First-principles data

DFT-HSE06 gives a neutral missing Rb atom (VRb) in CdRb₂Cl₂Br₂ [I4/mmm, No. 139] (supercell size: 35 atoms) a calculated widest DOS gap near the Fermi level EF of 3.895 eV, a total magnetic moment per cell of 1 Bohr magnetons and a largest atomic spin magnetic moment of 0.277 Bohr magnetons.
DFT-HSE06 gives a neutral missing P atom (VP) (site 2 of 4) in Ga₆InP₄As₃ [Cm, No. 8] (supercell size: 42 atoms) (remark: doubtful) a calculated widest DOS gap near the Fermi level EF of 0.339 eV, a total magnetic moment per cell of 0.500 Bohr magnetons and a largest atomic spin magnetic moment of 0.058 Bohr magnetons.
HISS gives beta-InSe [P6₃/mmc, No. 194] a calculated widest DOS gap near the Fermi level EF of 1.558 eV and a calculated E_LUMO − E_HOMO of 1.558 eV. In the lab, it shows a band gap of 1.27 eV (300 K, optical absorption).
WC gives BiMg₂Li₂As [P4̄m2, No. 115] a calculated widest DOS gap near the Fermi level EF of 0.485 eV and a calculated E_LUMO − E_HOMO of 0.485 eV.